DFT results

We ran HSE06 hybrid DFT on tetragonal Al$_2$BeS$_4$ [I$\bar{4}$, tetragonal] and found that its volume per atom is 19 A^3/atom.
We ran r2SCAN+rVV10 on trigonal Ba$_2$TeI$_2$ [P$\bar{3}$m1, trigonal] and found that its volume per atom is 47 A^3/atom.
We ran r2SCAN+rVV10 on rhombohedral SnGeTe$_2$ [R3m, rhombohedral] and found that its volume per atom is 30 A^3/atom.
When orthorhombic GaIn$_2$Na [Pnma, orthorhombic] is calculated with r2SCAN+rVV10, the volume per atom is 24 A^3/atom.
When monoclinic Bi$_{14}$Cd$_8$Ba$_{11}$ [C2/m, monoclinic] is calculated with DFT (PBEsol), the volume per atom is 35 A^3/atom.
When SrYScTe4 [P2/m] is calculated with r2SCAN meta-GGA, the volume per atom is 35 A^3/atom.
We ran r2SCAN meta-GGA on orthorhombic FeTbB [Pnma, orthorhombic] and found that its volume per atom is 16 A^3/atom.
Experiment gives CaAl2O4 (P21/c) a volume of 12.76 Å³/atom (diffraction). We ran r2SCAN meta-GGA on cubic monocalcium aluminate (CaAl$_2$O$_4$) [Fd$\bar{3}$m, cubic] and found that its volume per atom is 11 A^3/atom.
When BiTaO4 (Pnna) is measured, the volume is 13.72 Å³/atom (diffraction). When orthorhombic bismuth tantalate is calculated with r2SCAN+rVV10, the volume per atom is 14 A^3/atom.
When Y4ThAs5 [I4/m] is calculated with r2SCAN meta-GGA, the volume per atom is 25 A^3/atom.
In the lab, VZrSi (P4/nmm) shows a volume of 16.41 Å³/atom (diffraction). We ran r2SCAN meta-GGA on tetragonal VZrSi [P4/nmm, tetragonal] and found that its volume per atom is 16 A^3/atom.
Measurements on VCdCuO4 (Cmcm) find a volume of 12.72 Å³/atom (diffraction). We ran r2SCAN+U+rVV10 on orthorhombic VCdCuO$_4$ [Cmcm, orthorhombic] and found that its volume per atom is 12 A^3/atom.
When cubic InCu$_4$Ca [F$\bar{4}$3m, cubic] is calculated with r2SCAN meta-GGA, the volume per atom is 15 A^3/atom.
We ran r2SCAN meta-GGA on SrIn [Fdd2] and found that its volume per atom is 34 A^3/atom.
In the lab, YPO4 (I41/amd) shows a volume of 11.90 Å³/atom (diffraction). When monoclinic yttrium orthophosphate (YPO$_4$) [P2$_1$/c, monoclinic] is calculated with r2SCAN+rVV10, the volume per atom is 11 A^3/atom.
We ran r2SCAN meta-GGA on rhombohedral CrAuSe$_2$ [R$\bar{3}$m, rhombohedral] and found that its volume per atom is 22 A^3/atom.
When orthorhombic In$_2$Ba$_3$Te$_2$S$_4$ [Imm2, orthorhombic] is calculated with r2SCAN meta-GGA, the volume per atom is 33 A^3/atom.
When rhombohedral AlFe$_3$C [R$\bar{3}$m, rhombohedral] is calculated with r2SCAN meta-GGA, the volume per atom is 11 A^3/atom.
When orthorhombic AgPdY [Cmcm, orthorhombic] is calculated with r2SCAN+rVV10, the volume per atom is 20 A^3/atom.
When trigonal Ca$_2$K$_2$Si$_2$O$_7$ [P$\bar{3}$1m, trigonal] is calculated with r2SCAN meta-GGA, the volume per atom is 13 A^3/atom.
When rhombohedral Co$_2$Fe$_2$Ge [R$\bar{3}$m, rhombohedral] is calculated with r2SCAN meta-GGA, the volume per atom is 12 A^3/atom.
When Ca3(BO3)2 (R-3c) is measured, the volume is 11.59 Å³/atom (diffraction). We ran r2SCAN0 on rhombohedral tricalcium diborate (Ca$_3$(BO$_3$)$_2$) [R$\bar{3}$c, rhombohedral] and found that its volume per atom is 11 A^3/atom.
When KMn3O6 [Cm] is calculated with r2SCAN+U, the volume per atom is 14 A^3/atom.
We ran r2SCAN meta-GGA on gasparite-(La) (lanthanum arsenate) and found that its volume per atom is 14 A^3/atom.